formula	space group	case	measured	method	remark	result
zircon-type ErO4V	-	-	-	LAK	-	energy of formation -3.33 eV/atom
NaCl-type CaSe	-	-	cohesive energy = 191 kcal/mol (298 K)	r2SCAN	-	cohesive energy 4.64 eV per atom
NaSi3BO8	P-1	-	-	revPBE	-	energy of formation -2.49 eV/atom
jamesonite FePb4S14Sb6	-	-	static permittivity = 50 (jamesonite, 295 K, at 24 GHz)	r2SCAN+D3, with PBEsol+U's ε∞	D3 may have made this false	static permittivity 45.8
zircon (O4SiZr)	-	-	C33 = 490 GPa (zircon, single crystal, nonmetamict), C44 = 113.5 GPa (zircon, 293 K, resonant ultrasound spectroscopy), C66 = 48.5 GPa (ultrasonic pulse superposition and phase comparison)	r2SCAN+rVV10	-	elastic constant C33 484 GPa; elastic constant C44 111 GPa; elastic constant C66 48.3 GPa
BiCsGeS4	P21/c, No. 14	-	-	LAK	-	lattice constant a 6.795 Å; lattice constant b 7.133 Å; lattice constant c 19.400 Å; cell angle β 112.69 degrees
wurtzite ZnS	P63mc	-	shear modulus = 33.3 GPa (single crystal), Young's modulus = 87.3 GPa (single crystal), Poisson's ratio = 0.31 (single crystal), C11 = 124 GPa (single crystal, ultrasonic), C12 = 59 GPa (single crystal, ultrasonic), C13 = 46 GPa (single crystal, ultrasonic)	r2SCAN+D3	-	isotropic shear modulus 35.2 GPa; isotropic Young's modulus 92.4 GPa; isotropic Poisson's ratio 0.310; elastic constant C11 131 GPa; elastic constant C12 61.9 GPa; elastic constant C13 47.4 GPa
Cl2Cu3H6MgO6	P-3m1, No. 164	-	a = 6.273, c = 5.747 Å (293 K, diffraction)	r2SCAN0	-	lattice constant a 6.222 Å; lattice constant c 5.768 Å
RbCu2VS4	Ama2	-	volume = 22.71 Å³/atom (293 K, diffraction)	RPBE	-	volume 26.0 Å³/atom
BiP2S7Tl2	C2/c, No. 15	structure from r2SCAN with the rVV10 vdW correction	-	r2SCAN0	-	calculated band gap 3.64 eV
BrNaO3	P213, No. 198	-	shear modulus = 16.68 GPa (cubic, single crystal, 298 K, Hill average of single-crystal constants, adiabatic, ultrasonic pulse), Poisson's ratio = 0.263 (cubic, single crystal, 300 K, Hill average of single-crystal constants, adiabatic, ultrasonic pulse), C11 = 55.8 GPa (at 298 K, by ultrasonic pulse superposition), C12 = 17.64 GPa (single crystal, 298 K)	rVV10	-	isotropic shear modulus 19.6 GPa; isotropic Young's modulus 49.6 GPa; isotropic Poisson's ratio 0.266; elastic constant C11 66.5 GPa; elastic constant C12 19.7 GPa; elastic constant C13 19.7 GPa
rock-salt TeTm	-	4f electrons not frozen in the core	-	r2SCAN+rVV10	in its own antiferromagnetic order	net moment 0.00 μB/atom
L12 Rh3Ta	-	-	-	MS2	-	energy of formation -0.64 eV/atom
post-perovskite CaIrO3	-	-	bulk modulus = 181 GPa (single crystal, single-crystal compression to 8 GPa)	BEEF-vdW	-	bulk modulus 149 GPa
diaspore (AlO(OH))	Pnma	-	formation enthalpy = -999 kJ/mol (diaspore, 298 K)	LDA	-	energy of formation -2.68 eV/atom
BeSO4	I-4	-	volume = 11.59 Å³/atom (diffraction)	vdW-DF3-opt2	-	volume 11.5 Å³/atom
B6K	Pm-3m, No. 221	-	a = 4.232 Å (CaB6 type, 300 K, X-ray diffraction)	r2SCAN-L	-	lattice constant a 4.207 Å
tetragonal Na3PS4	-	-	-	HSE06	the highest of several in any direction	LO phonon at Γ 579 cm⁻¹
jacobsite (Fe2MnO4)	-	-	static permittivity = 9.3 (polycrystal, 298 K)	HSE06+D3	D3 may have made this false	static permittivity 17.1
cubic AsB	F-43m, No. 216	r²SCAN-relaxed geometry	band gap = 1.82 eV (cubic (zinc blende), single crystal, 300 K, UV-visible absorption)	DD-r2SCANH with spin-orbit coupling	-	calculated band gap 1.81 eV
D022 Al3Ti	-	-	-	r2SCAN	-	volume 15.7 Å³/atom
GdS3Sc	Pnma, No. 62	-	band gap = 2.1 eV (optical band gap)	HSE06	-	calculated band gap 2.82 eV
B3Ca4GdO10	Cm, No. 8	-	-	HSEsol	in its own antiferromagnetic order	net moment 0.00 μB/atom
CsCl-type IrZr	-	-	-	r2SCAN0	-	energy of formation -1.01 eV/atom
β′-AlNi2Ti	-	-	-	PBE+D3	-	net moment 0.00 μB/atom
pyrochlore Cd2O7Re2	-	-	band gap = 0 eV (pyrochlore, a metal, no gap)	HSEsol	-	calculated band gap 0.00 eV
Cs2Hg3I8	Cm, No. 8	-	-	PBE+D3	-	calculated least direct gap 1.63 eV
spinel FeO4V2	-	-	-	revTPSS	-	calculated band gap 0.00 eV
Heusler Cu2InMn	-	-	volume = 15.02 Å³/atom (diffraction)	HSEsol	-	volume 14.8 Å³/atom
Br3Ga	P21/c, No. 14	-	volume = 32.76 Å³/atom (diffraction)	r2SCANh	-	volume 34.9 Å³/atom
KOs2O6	Fd-3m	-	Debye temperature = 280 K (β-pyrochlore)	optB86b-vdW	-	longitudinal speed of sound 6.06 km/s; transverse speed of sound 3.52 km/s; Debye temperature 476 K
MoPt2-type Pt2V	-	-	-	PBEsol	-	spin moment of V 0.00 μB